Calculated properties

Hf2Zr4CO5 (P3m1) | SevenNet-0 (machine-learned potential) | mean atomic volume 12.4 Å³/atom
IrNiGe₂ (P2₁/m, No. 11) | GGA-PBEsol | mean atomic volume 14.5 Å³/atom
Ag₂CoMnO₄ (I4̄m2, No. 119) | PET-OMat-S (machine-learned potential) | mean atomic volume 11.8 Å³/atom
MoReTe4 (P-6m2), at 2 GPa | rVV10 | mean atomic volume 25.6 Å³/atom
CoTe (P63/mmc) | LAK | mean atomic volume 18.4 Å³/atom
Ag₃Ni₂In (P6̄m2, No. 187), biaxially strained by +1% in the (0001) plane | r²SCAN | mean atomic volume 16.0 Å³/atom
CdSiNSb (P3m1), +0.75% uniaxial strain along [1-100] | GGA-PBE | mean atomic volume 21.8 Å³/atom
Ga₃AlP₄ (P3m1, No. 156) | rSCAN | mean atomic volume 20.5 Å³/atom
Zn₄SnSiO₈ (P2/m, No. 10) | MACE-MPA-0 (machine-learned potential) | mean atomic volume 10.7 Å³/atom
PdAg₃Cu₂Sn₂ (Pm, No. 6), biaxially strained by -1% in the (100) plane | GGA-PBEsol | mean atomic volume 16.2 Å³/atom
CdZnS2 (R3m), -1.5% biaxial strain in the (10-10) plane | Stillinger-Weber (force field) | mean atomic volume 21.7 Å³/atom
SnPbSeTe (R3m) | rVV10 | mean atomic volume 32.1 Å³/atom
La₂ScTiO₆ (P4/mmm, No. 123) | MACE-MPA-0 (machine-learned potential) | mean atomic volume 12.9 Å³/atom
BaSrDyTaO₆ (F4̄3m, No. 216) | GGA-PBE | mean atomic volume 15.3 Å³/atom
Sn₅MgO₆ (P4mm, No. 99) | rev-vdW-DF2 | mean atomic volume 17.9 Å³/atom
SrPbSn₂O₆ (P4/mmm, No. 123) | GGA-PBEsol | mean atomic volume 13.4 Å³/atom
GeSi₅N₈ (R3̄m, No. 166) | MACE-MPA-0 (machine-learned potential) | mean atomic volume 8.7 Å³/atom
BaAg₂ZrTe₄ (Cmm2, No. 35), under uniaxial strain of +1% in the [100] direction | GGA-PBE | mean atomic volume 35.7 Å³/atom
Ta3W3N4 (P4mm) | GGA-PBEsol | mean atomic volume 11.5 Å³/atom
LiCaF₃ (Cmcm, No. 63) | PET-MAD-S 1.6 (machine-learned potential) | mean atomic volume 12.6 Å³/atom
CaSn2CdO4 (Pm), at 3 GPa | LDA | mean atomic volume 16.5 Å³/atom
Nd₂CuO₄ (I4/mmm, No. 139), under uniaxial strain of +1.5% in the [001] direction | MACE-MPA-0 (machine-learned potential) | mean atomic volume 14.1 Å³/atom; vs measured: unstrained Nd2CuO4 (I4/mmm): volume = 13.45 Å³/atom (20 K, diffraction)
Er (Fm-3m), +0.8% uniaxial strain along [001] | MACE-MPA-0 (machine-learned potential) | mean atomic volume 30.8 Å³/atom; vs measured: unstrained Er (P63/mmc): volume = 30.50 Å³/atom (43 K, diffraction)
Hf₃TiO₈ (Pmm2, No. 25) | r2SCAN+D3(BJ) | mean atomic volume 10.7 Å³/atom